Simulation summary

When Hf2S7SeZr2 in Cm, #8 (P = 2 GPa) is calculated with r²SCAN, the computed bandgap is 0.60 eV.
We ran DD-r²SCANH on C6H2Br2N2O in P212121, #19 and found that its computed bandgap is 4.23 eV.
When CClN in Pmmn (at 4.5 GPa) is calculated with LDA, the volume is 14.4 A^3/atom. As measured, CClN (Pmmn) at ambient pressure has a volume of 21.63 Å³/atom (diffraction).
When β-moly disilicide in P6222, #180 (uniaxial strain ∥ [0001]: -1.5%) is calculated with HSE06, the ⟨ε_⊥⟩ is 0.391 %.